We ran PBE on GdScO3 (Pnma) and found that its cell parameter a is 5.783 angstrom, its lattice parameter b is 8.024 angstrom, its c lattice constant is 5.516 angstrom, its density is 6.492 g/cm^3, its average nearest-neighbor distance ⟨d_NN⟩ is 2.143 angstrom and its minimum first-shell distance around Gd is 2.270 angstrom. When it is measured, a = 5.742, b = 7.926, c = 5.482 Å (diffraction, on the paper's own axes) and the density is 6.638 g/cm³ (perovskite, from unit-cell volume).
When rhombohedral Al4C5Zr2 (R-3m, no. 166) (under biaxial strain of +1.5% in the (0001) plane) is calculated with r2SCAN, the cell parameter a is 3.391 angstrom, the c lattice constant is 40.76 angstrom, the density is 4.301 g/cm^3, the average nearest-neighbor distance ⟨d_NN⟩ is 2.103 angstrom, the minimum first-shell distance around Al is 1.933 angstrom and the longest center-to-vertex distance in the Al coordination polyhedron is 2.152 angstrom.
We ran r2SCAN on monoclinic C2Ge2Si3Sn (Pm, no. 6) and found that its cell parameter a is 4.934 angstrom, its lattice parameter b is 3.136 angstrom, its c lattice constant is 8.083 angstrom, its density is 4.942 g/cm^3, its average nearest-neighbor distance ⟨d_NN⟩ is 2.084 angstrom and its lattice parameter β (conventional cell) is 91.22 degrees.
We ran PBEsol on hexagonal FeB2 (iron diboride) (P6/mmm, no. 191) (uniaxial strain ∥ [0001]: -2.4%) and found that its cell parameter a is 3.056 angstrom, its c lattice constant is 2.593 angstrom, its density is 6.136 g/cm^3, its average nearest-neighbor distance ⟨d_NN⟩ is 1.906 angstrom, its minimum first-shell distance around B is 1.764 angstrom and its longest center-to-vertex distance in the B coordination polyhedron is 1.764 angstrom. As measured, unstrained FeB2 (P6/mmm) has a = 3.045, c = 3.035 Å (diffraction).
We ran PBEsol on trigonal Ag2BrCl2Li (P3m1, no. 156) and found that its cell parameter a is 3.847 angstrom, its c lattice constant is 9.402 angstrom, its density is 5.148 g/cm^3, its average nearest-neighbor distance ⟨d_NN⟩ is 2.678 angstrom, its minimum first-shell distance around Cl is 2.590 angstrom and its longest center-to-vertex distance in the Cl coordination polyhedron is 2.743 angstrom.
When monoclinic Al6N8SnZn (Pm, no. 6) (uniaxial strain ∥ [010]: -1.5%) is calculated with PBE, the cell parameter a is 5.180 angstrom, the lattice parameter b is 6.278 angstrom, the c lattice constant is 5.566 angstrom, the density is 4.202 g/cm^3, the average nearest-neighbor distance ⟨d_NN⟩ is 1.908 angstrom and the minimum first-shell distance around Al is 1.863 angstrom.
When monoclinic Ge4S2SeTe (Pm, no. 6) (under biaxial strain of -1% in the (001) plane) is calculated with rev-vdW-DF2, the cell parameter a is 4.424 angstrom, the lattice parameter b is 3.827 angstrom, the c lattice constant is 10.94 angstrom, the density is 5.033 g/cm^3, the average nearest-neighbor distance ⟨d_NN⟩ is 2.531 angstrom and the minimum first-shell distance around Ge is 2.437 angstrom.
We ran r2SCAN+D3(BJ) on rhombohedral PI3 (phosphorus triiodide) (R-3, no. 148) and found that its cell parameter a is 7.114 angstrom, its c lattice constant is 21.69 angstrom, its density is 4.316 g/cm^3, its average nearest-neighbor distance ⟨d_NN⟩ is 2.490 angstrom, its minimum first-shell distance around I is 2.490 angstrom and its longest center-to-vertex distance in the I coordination polyhedron is 2.490 angstrom. As measured, PI3 (hexagonal, P63) has a density of 4.18 g/cm³ (X-ray density).
We ran PBE on monoclinic GePdPt3Si3 (Pm, no. 6) (under biaxial strain of -1.5% in the (010) plane) and found that its cell parameter a is 5.614 angstrom, its lattice parameter b is 3.682 angstrom, its c lattice constant is 5.993 angstrom, its density is 11.38 g/cm^3, its average nearest-neighbor distance ⟨d_NN⟩ is 2.444 angstrom and its minimum first-shell distance around Ge is 2.507 angstrom.
We ran PBE on rhombohedral BiCr2O6Y (R3, no. 146) (under biaxial strain of +2.4% in the (0001) plane) and found that its cell parameter a is 5.659 angstrom, its c lattice constant is 13.90 angstrom, its density is 6.432 g/cm^3, its average nearest-neighbor distance ⟨d_NN⟩ is 2.094 angstrom, its minimum first-shell distance around Cr is 2.025 angstrom and its longest center-to-vertex distance in the Cr coordination polyhedron is 2.129 angstrom.
When hcp Y (P63/mmc) (+0.75% uniaxial strain along [11-20]) is calculated with r2SCAN, the cell parameter a is 3.685 angstrom, the c lattice constant is 5.696 angstrom, the density is 4.386 g/cm^3, the average nearest-neighbor distance ⟨d_NN⟩ is 3.557 angstrom, the minimum first-shell distance around Y is 3.557 angstrom and the longest center-to-vertex distance in the Y coordination polyhedron is 3.713 angstrom. Experiment gives unstrained Y (α, hcp, P63/mmc) a density of 4.469 g/cm³. Experiment gives unstrained Y (α-Y, Mg type, P63/mmc) a = 3.648, c = 5.732 Å.
We ran PBEsol on orthorhombic AlAs2Ga3Sb2 (Pmm2, no. 25) and found that its cell parameter a is 4.177 angstrom, its lattice parameter b is 4.178 angstrom, its c lattice constant is 11.78 angstrom, its density is 5.084 g/cm^3 and its average nearest-neighbor distance ⟨d_NN⟩ is 2.525 angstrom.
We ran PBE+D3(BJ) on monoclinic ZrCl4 (zirconium tetrachloride) (P2/c, no. 13) (uniaxial strain ∥ [100]: +2.4%) and found that its cell parameter a is 6.477 angstrom, its lattice parameter b is 7.354 angstrom, its c lattice constant is 6.226 angstrom, its density is 2.780 g/cm^3, its average nearest-neighbor distance ⟨d_NN⟩ is 2.397 angstrom and its minimum first-shell distance around Zr is 2.326 angstrom. In experiments on ZrCl4 (P2/c), a = 6.361, b = 7.407, c = 6.256 Å (X-ray diffraction, on the paper's own axes). In experiments on unstrained ZrCl4 (P2/c), the density is 2.8 g/cm³ (specific gravity).
When tetragonal Ge16Mn3Pr4 (P4/mmm, no. 123) is calculated with PBE, the cell parameter a is 6.166 angstrom and the c lattice constant is 11.72 angstrom.
When L10 CuNi (P4/mmm, no. 123) (uniaxial strain ∥ [110]: +0.5%) is calculated with LDA, the cell parameter a is 2.443 angstrom, the c lattice constant is 3.501 angstrom, the density is 9.716 g/cm^3, the average nearest-neighbor distance ⟨d_NN⟩ is 2.443 angstrom, the minimum first-shell distance around Ni is 2.443 angstrom and the longest center-to-vertex distance in the Ni coordination polyhedron is 2.464 angstrom.
We ran PBEsol on a sheet of Ge2CO2 and found that its cell parameter a is 3.102 angstrom, its average nearest-neighbor distance ⟨d_NN⟩ is 1.835 angstrom, its out-of-plane distance between the outermost atoms is 4.166 angstrom, its minimum first-shell distance around C is 1.929 angstrom and its longest center-to-vertex distance in the C coordination polyhedron is 1.929 angstrom.